## ScGaHfO<sub>5</sub> in No. 2
r²SCAN+rVV10 results
cell volume per atom: 11 Å³/atom

## DyYbHf in No. 147
r²SCAN results
remark: 4f moments left out; the magnetic order is undecided
largest atomic magnetic moment: 0.24 Bohr magnetons
spontaneous magnetization: 0.00 T
abs(P(E<sub>F</sub>)): 0.00 %
ferromagnetic stabilization energy relative to the lowest competing magnetic order: 0.0 meV per magnetic atom

## indium vanadate in No. 2
r²SCAN results
formation energy from the elements: -2.2 eV atom⁻¹

## Sm<sub>2</sub>PdGeRu<sub>2</sub>O<sub>12</sub> in No. 149
HSE results
remark: 4f levels left out
calculated band gap: 2.4 eV

## Co<sub>6</sub>B in No. 63
r²SCAN results
theoretical density: 8.59 g/cm³
formation energy with respect to competing phases: 20 meV atom⁻¹
E<sub>coh</sub> per atom: 5.00 eV atom⁻¹
D(E<sub>F</sub>): 0.76 per eV per atom

## Pb9TiO11 in P4, (001) surface
r²SCAN+rVV10 results
E<sub>surf</sub>: 0.2 J/m2

## Mg<sub>5</sub>CBi<sub>2</sub> in No. 15
r²SCAN+rVV10 results
cell volume per atom: 23 Å³/atom

## D019 WCo3 in P63/mmc, (10-10) surface
r²SCAN results
E<sub>surf</sub>: 2.7 J/m2

## Ga2Sb2Se3 in R3m
r²SCAN+D4 results
compression modulus: 38 GPa

## CuPdO<sub>2</sub> in No. 10, start: r²SCAN+U
spin-polarised G0W0@r²SCAN+U results
energy separation from the CBM up to the lowest empty d state in one-shot GW on r2SCAN+U: 0.00 eV

## BaCu<sub>3</sub>SbO<sub>5</sub> in No. 17
r²SCAN results
theoretical density: 6.00 g/cm³
formation energy with respect to competing phases: 50 meV atom⁻¹
E<sub>coh</sub> per atom: 4.47 eV atom⁻¹
D(E<sub>F</sub>): 0.08 per eV per atom

## AlB2-type scandium diboride in No. 191
r²SCAN results
cell volume per atom: 10 Å³/atom
experiment: volume 10.08 Å³/atom (diffraction)

## MgInZrN<sub>3</sub> in No. 44
r²SCAN results
calculated band gap: 2.0 eV

## Mg2CdBi2 in P-3m1
r²SCAN+rVV10 results
formation energy from the elements: -0.1 eV atom⁻¹

## FePb<sub>2</sub>Sb in No. 2
r²SCAN+rVV10 results
cell volume per atom: 28 Å³/atom

## CaAl<sub>2</sub>TaS<sub>6</sub> in No. 2
r²SCAN results
largest atomic magnetic moment: 0.36 Bohr magnetons
spontaneous magnetization: 0.00 T
abs(P(E<sub>F</sub>)): 0.00 %
ferromagnetic stabilization energy relative to the lowest competing magnetic order: -6 meV per magnetic atom